First-principles data

Q: What does BLYP give for Pt4AgTi5 (Pmmm) (remark: doubtful: it includes the strain energy of another functional's geometry)?
A: The formation energy per atom is -0.67 eV atom⁻¹.

Task: estimate the DFT (r2SCAN) result for CaNiSn3 (I4mm).
Answer: crystallographic density D_x 6.367 g/cm^3, average distance from each atom to its closest neighbor 2.670 Å, a-axis length 4.678 Å, unit-cell parameter c 10.84 Å and mean bond length between the Ca site and its 17 nearest neighbours 3.577 Å

Q: What does r2SCAN+D3(BJ) give for Ba3Lu4O9 (R32) (biaxially strained by +2% in the (0001) plane, cell otherwise fixed)?
A: The computed bandgap is 3.50 eV.
In experiments on unstrained Ba3Lu4O9 (R3), the band gap is 5.64 eV (powder, diffuse reflectance).

Task: estimate the optB88-vdW result for La2Y2PSbBi2 (P2/m) (+1.2% biaxial strain in the (100) plane).
Answer: computed bandgap 0.00 eV

Q: What does DFT (r2SCAN) give for chalcopyrite AgGaSe2 (I-42d) (+0.8% uniaxial strain along [110])?
A: The computed bandgap is 0.84 eV.
Measurements on unstrained AgGaSe2 (chalcopyrite, I-42d) find a band gap of 1.8 eV (298 K, direct).

Task: estimate the DFT (r2SCAN) result for ordered CdS0.75Te0.25 (Cm) (-1% [100] uniaxial strain).
Answer: mean atomic volume 27.6 A^3/atom

Task: estimate the hybrid DFT (HSE06) result for HfZr2Pt3Sn3 (Amm2).
Answer: formation energy per atom -0.96 eV atom⁻¹

Task: estimate the DFT (r2SCAN) result for Cu3Au-type TiIr3 (remark: without LO-TO splitting).
Answer: ω_max(Γ) 211 cm^-1

Q: What does r2SCAN+rVV10 give for 2H-tungsten disulfide (P6_3/mmc) (+2.25% [11-20] uniaxial strain)?
A: The computed min. direct gap is 1.784 eV.
Experiment gives WS2 (P63/mmc) a smallest direct gap of 1.97 eV (roughly, as the A exciton's energy, at an unstated temperature, by spectroscopic ellipsometry, on exfoliated multilayer flakes).

Task: estimate the SCAN+rVV10 result for ZrSnS2Te2 (P3m1) (+1.5% [11-20] uniaxial strain).
Answer: mean atomic volume 27.4 A^3/atom

Q: What does r2SCAN+rVV10 give for BiSnSbTe4 (R3m)?
A: The electron band mass is 0.17 m_0.

Q: What does r2SCAN+D4 give for RbO2Cl (Cmcm)?
A: The mean atomic volume is 19.6 A^3/atom.

Q: What does r2SCAN+SOC give for YHfRuIr (I4/mmm)?
A: The electronic DOS in a window of about ±0.4 eV centered on the Fermi energy is 0.350 states/eV per atom.

Task: estimate the HSE12s result for GaMoO4F (P4/nmm) (under an applied pressure of 8 GPa).
Answer: computed bandgap 5.03 eV

Q: What does r2SCAN+rVV10 give for BaCrF6 (R-3m) (under an applied pressure of 4 GPa) (remark: doubtful: the run may have ended in a false, metastable or unconverged electronic or spin state)?
A: The computed bandgap is 0.00 eV.

Q: What does DFT-PBEsol give for Cd4MgZnSe5Te (Cm)?
A: The electron band mass is 0.08 m_0.

Task: estimate the r2SCAN+D4 result for Cu3AsS4 (P-43m).
Answer: mean atomic volume 17.9 A^3/atom
In the lab, Cu3AsS4 (Pmn21) shows a volume of 18.37 Å³/atom (diffraction).

Task: estimate the PET-OMat-S (machine-learned potential) result for VCoSi (F-43m) ((001) in-plane biaxial strain of +1.6%).
Answer: mean atomic volume 13.5 A^3/atom
Experiment gives unstrained VCoSi (Pnma) a volume of 12.23 Å³/atom (293 K, diffraction).

Task: estimate the DD-RSH-CAM result for Ruddlesden-Popper Ba2SnO4 (I4/mmm).
Answer: computed bandgap 5.73 eV

Q: What does DFT (r2SCAN) give for Ti2Pt3 (I4/mmm)?
A: The c33 is 352.6 GPa, the c44 is 94.15 GPa, the Poisson's ratio (Voigt–Reuss–Hill average) is 0.343, the polycrystalline longitudinal sound velocity is 4.622 km/s, the transverse acoustic velocity v_T in polycrystalline form is 2.259 km/s and the Debye temperature derived from elastic moduli is 304.5 K.

Q: What does MS-B86bl give for TaNiIr2 (I-4m2)?
A: The electronic DOS in a window of about ±0.2 eV centered on the Fermi energy is 1.155 states/eV per atom and the avg. Fermi velocity v_F is 2.008 10⁵ m/s.

Q: What does hybrid DFT (HSE06) give for Sc2HfTe4 (Cmmm)?
A: The lowest q = 0 optical phonon frequency ν_opt (minus sign if imaginary) is 23.29 cm^-1.

Q: What does PET-MAD-S 1.6 (machine-learned potential) give for K3WS4 (I-43m)?
A: The c11 is 42.08 GPa, the c12 is 3.02 GPa and the c44 is -7.80 GPa.

Task: estimate the MACE-MPA-0 (machine-learned potential) result for RbVI3 (P6_3/mmc) (at the lattice parameters of CsVI3) (remark: without LO-TO splitting).
Answer: ω_max(Γ) 215 cm^-1